CH3N3O2S (P-1): calculated and measured properties

Volume: experiment: 11.45 Å³/atom (120 K, diffraction) | calculated: r2SCAN+D3(BJ) 11.11 Å³/atom; r2SCAN+rVV10 10.94 Å³/atom; HSE06+D3(BJ) 11.44 Å³/atom; r2SCAN+D3(BJ)-ATM 11.22 Å³/atom; rVV10 11.17 Å³/atom; PET-MAD-S 1.6+D3(BJ) (machine-learned potential) 11.18 Å³/atom; HSE06+D3 11.41 Å³/atom; PET-OMAD-S+D3(BJ) (machine-learned potential) 10.98 Å³/atom; r2SCAN+D4 11.2 Å³/atom